Calculated properties

Task: estimate the rev-vdW-DF2 result for Li2WO4 (R-3).
Answer: formation energy -2.38 eV per atom
In the lab, Li2WO4 (R-3) shows a formation enthalpy of -1603 kJ/mol.

Task: estimate the vdW-DF-cx result for thiospinel CuV2S4.
Answer: volume 16.4 Å³ per atom

Task: estimate the HSEsol result for wurtzite BeO (P6_3mc).
Answer: volume 6.7 Å³ per atom
Experimentally, it has a volume of 6.90 Å³/atom (diffraction).

Task: estimate the vdW-DF2 result for CeB6 (Pm-3m).
Answer: isotropic shear modulus 125 GPa, isotropic Young's modulus 297 GPa, isotropic Poisson's ratio 0.188, elastic constant C11 440 GPa, elastic constant C12 18.3 GPa and elastic constant C13 18.3 GPa
As measured, it has a C11 of 472 GPa (experiment of Nakamura et al. 1994) and a C12 of 19 GPa (CsCl-type).

Task: estimate the r2SCAN0 result for Hg3AsS4Cl (P6_3mc).
Answer: calculated band gap 3.25 eV
As measured, it has a band gap of 2.41 eV (optical absorption).

Q: What does r2SCAN+D4 give for BiTeI (P3m1)?
A: The volume is 39.0 Å³ per atom.

Task: estimate the r2SCAN meta-GGA result for tetragonal PdS.
Answer: volume 17.4 Å³ per atom
In the lab, PdS (P42/m) shows a volume of 17.08 Å³/atom (diffraction).

Task: estimate the HSE06, corrected for spin-orbit coupling result for B2 CsAu.
Answer: formation energy -0.20 eV per atom